1. BaNi3Zn2 [P6/mmm]: HSE12s calculated VBM–CBM gap 0.00 eV
2. Y3PdAg2 [P-3m1]: DFT-HSE06 (remark: without LO-TO splitting) maximum zone-center phonon frequency (no LO-TO splitting) 153 cm⁻¹
3. BaCa2Zn2 [Cmmm]: DFT-PBEsol bulk modulus 23 GPa
4. HgBiOS [C2]: TASK directionally averaged hole effective mass (harmonic mean) 1.070 m_e
5. rhombohedral perovskite LaGaO3, +1.2% uniaxial deformation along [1-100]: DFT-PBEsol lowest Γ-point phonon frequency excluding acoustic modes (imaginary reported as negative) -31.35 cm⁻¹, average high-frequency dielectric constant 5.113, isotropically averaged refractive index n(λ → ∞) 2.261
6. Rb2CaSnO4 [P2/m]: r2SCAN+D3(BJ) average electron effective mass 0.34 m_e
7. Ga3In2P4Sb [Cm]: r2SCAN+rVV10 calculated VBM–CBM gap 1.10 eV
8. HfSe2 [P63mc]: vdW-DF3-opt1 volume per atom 24.9 Å3/atom
9. MgY2SnN4 [I-42m]: DFT-PBEsol formation energy -0.91 eV/atom
10. NaO [P63/mmc]: AM05 calculated minimum direct band gap 1.825 eV
11. ordered In0.25Ga0.75As [Pm], lattice parameters set to InGa3P4 values: DFT-HSE06 average nearest-neighbor distance ⟨dNN⟩ 2.387 Å, average nearest-neighbor distance at the 4-coordinate As site 2.416 Å
12. BaLa2Ag3 [P4/mmm]: DFT-PBEsol c33 65.31 GPa, c44 19.64 GPa, Drude ħω_p (rms average over x, y and z) 4.328 eV, ħω_p,ab 4.662 eV, Drude plasma frequency for light polarized along c 3.567 eV, bulk resistivity × MFP, directional mean 12.80 10⁻¹⁶ Ω m²
13. TiTaWMo [Cmm2]: DFT-PBEsol bulk modulus 223 GPa
14. La2CN2O2 [P-3m1]: DFT-PBEsol volume per atom 16.2 Å3/atom
15. K2Na2SnO4 [C2/m]: evGW0@r2SCAN calculated minimum direct band gap 2.939 eV
16. eta-Hf3N2 [R-3m]: DFT (LDA) formation energy -1.82 eV/atom
17. AgZnInS3 [Cm]: optB88-vdW average electron effective mass 0.10 m_e
18. AuCd-type MoPt, +1% uniaxial deformation along [001]: DFT-r2SCAN cell parameter a 4.465 Å, lattice parameter b 2.722 Å, lattice parameter c 5.004 Å, mass per unit volume 15.89 g cm⁻³, average nearest-neighbor distance ⟨dNN⟩ 2.722 Å, shortest Mo–neighbor distance in the first coordination shell 2.722 Å [measured: MoPt (Pmma): a = 4.475, b = 2.729, c = 4.914 Å (on the paper's own axes); unstrained MoPt (phase not stated): density 15.7 g/cm³ (approximate)]
19. AuGeAs2 [C2/m], under biaxial strain of +1.5% in the (010) plane: PET-OMat-S (machine-learned potential) (remark: without LO-TO splitting) maximum zone-center phonon frequency (no LO-TO splitting) 234 cm⁻¹
20. Ag3Zn2Al [Cmmm]: SG4 volume per atom 15.4 Å3/atom
21. Zr2PdSi2 [Immm]: DFT-r2SCAN calculated VBM–CBM gap 0.00 eV
22. WS [P-6m2]: DFT-r2SCAN mass per unit volume 12.43 g cm⁻³, average nearest-neighbor distance ⟨dNN⟩ 2.477 Å, cell parameter a 3.142 Å, lattice parameter c 3.374 Å, average nearest-neighbor distance at the 6-coordinate W site 2.477 Å
23. YNiB2 [Amm2], at 2 GPa: DFT-PBEsol electronic DOS in a window of about ±0.2 eV centered on the Fermi energy 0.673 states/eV per atom, average band velocity magnitude at EF 2.592 10⁵ m/s
24. HfZrPtTe6 [P3m1]: rVV10 calculated VBM–CBM gap 0.00 eV
25. GaAlS3 [Cc], +0.5% uniaxial deformation along [001]: DFT-r2SCAN cell parameter a 11.29 Å, lattice parameter b 6.466 Å, lattice parameter c 7.074 Å, mass per unit volume 2.910 g cm⁻³, average nearest-neighbor distance ⟨dNN⟩ 2.232 Å, shortest S–neighbor distance in the first coordination shell 2.185 Å
26. K2AuBr3Cl [Amm2]: MACE-MPA-0 (machine-learned potential) polycrystalline shear wave velocity 1.200 km s⁻¹, Debye temperature from elastic wave velocities 121.4 K
27. VW2C2N [Amm2], lattice parameters set to NbW2C2N values: DFT-r2SCAN average nearest-neighbor distance ⟨dNN⟩ 2.206 Å, average nearest-neighbor distance at the 6-coordinate V site 2.204 Å
28. MgHg6Te7 [R3m], -0.8% uniaxial deformation along [0001]: PET-MAD-S 1.6+D3(BJ) (machine-learned potential) volume per atom 34.5 Å3/atom
29. Rb2AuCl [P4/mmm]: PET-OMat-S (machine-learned potential) arithmetic mean of the Voigt and Reuss shear moduli 7.83 GPa, Hill-averaged Young's modulus 19.78 GPa, c11 28.87 GPa, c12 5.78 GPa, c13 6.04 GPa, c33 31.99 GPa
30. CrB4 [Immm]: DFT (LDA) electronic DOS in a window of about ±0.2 eV centered on the Fermi energy 0.111 states/eV per atom
31. TaIrSi [F-43m]: DFT-PBEsol Poisson's ratio νH in the Hill approximation 0.328, longitudinal wave velocity of the polycrystalline aggregate 5.170 km s⁻¹, polycrystalline shear wave velocity 2.617 km s⁻¹, Debye temperature from elastic wave velocities 339.2 K, directionally averaged hole effective mass (harmonic mean) 0.685 m_e
32. NaAuCdS2 [P3m1]: PET-OMat-S (machine-learned potential) (remark: doubtful: the cell is unstable against strain in DFT) bulk modulus 44 GPa